In the lab, NOTa (C2/m) shows a band gap of 2.03 eV (powder, optical). We ran DD-RSH-CAM on NOTa (C2/m) and found that its theoretical band gap is 3.87 eV.
We ran WC on ordered Sn₀.₅Ge₀.₅ (Imm2) and found that its theoretical band gap is 0.00 eV.
We ran DFT (LDA) on Zr5Co (P4/mmm) and found that its theoretical band gap is 0.00 eV.
We ran r2SCAN+rVV10 on AgAsCl₆Fr₂ (Fm3̄m) (+2.4% biaxial strain in the (001) plane, other dimensions held) and found that its theoretical band gap is 1.46 eV.
When CdCu₂S₂Se₂V (Fmm2) is calculated with HISS (remark: doubtful), the theoretical band gap is 1.12 eV.
When the Co-Ni-Ga compound CoNi₂Ga₃ (P4/mmm) (at 6 GPa) is calculated with DFT-HSE06, the theoretical band gap is 0.00 eV.
When N₂OZr₂ (I4/mmm) is calculated with DFT (LDA), the theoretical band gap is 1.51 eV.
When BGaP₂ (P4̄m2) (at 2 GPa) is calculated with MGGAC, the theoretical band gap is 1.21 eV.